Computed values

formula & symmetry & case & lab value & functional & result \\
\hline
rhombohedral GeSi$_2$C$_2$ & R3m & - & - & r2SCAN+rVV10 & energy of formation 0.13 eV/atom \\
orthorhombic La$_4$PtO$_8$ & Cmmm & at 1.5 GPa & - & DFT-PBEsol & computed smallest direct gap 2.009 eV \\
LaYO3 & Imma & +1% biaxial strain in the (100) plane & - & DFT (r2SCAN) & hole mass (harmonic mean over directions) 1.105 m_e; energy relative to the unstrained cell 2.443 meV/atom; mean in-plane stress, positive in tension 2.699 GPa \\
trigonal K$_2$BaMnV$_2$O$_8$ & P$\bar{3}$m1 & +2% biaxial strain in the (11-20) plane & - & PBEsol+U & net moment 0.36 μB/atom \\
CaIrPb2 & Cmcm & -2% biaxial strain in the (001) plane & - & SG4 & density of states within about 0.2 eV of the Fermi level 0.511 states/eV per atom \\
orthorhombic PtNiAg$_2$Al$_6$ & Amm2 & - & - & DFT (r2SCAN) & energy of formation -0.28 eV/atom \\
D022 TaPd3 & I4/mmm & -0.5% biaxial strain in the (110) plane & unstrained TaPd3 (I4/mmm): volume 15.01 Å³/atom (diffraction) & SevenNet-l3i5 (machine-learned potential) & volume 15.6 Å³/atom \\
monoclinic Cd$_3$MgZn$_2$Se$_5$Te & Cm & +1.5% shear strain between [100] and [010] & - & DFT (r2SCAN) & hole mass (harmonic mean over directions) 0.308 m_e; energy relative to the unstrained cell 0.244 meV/atom; shear stress 0.206 GPa \\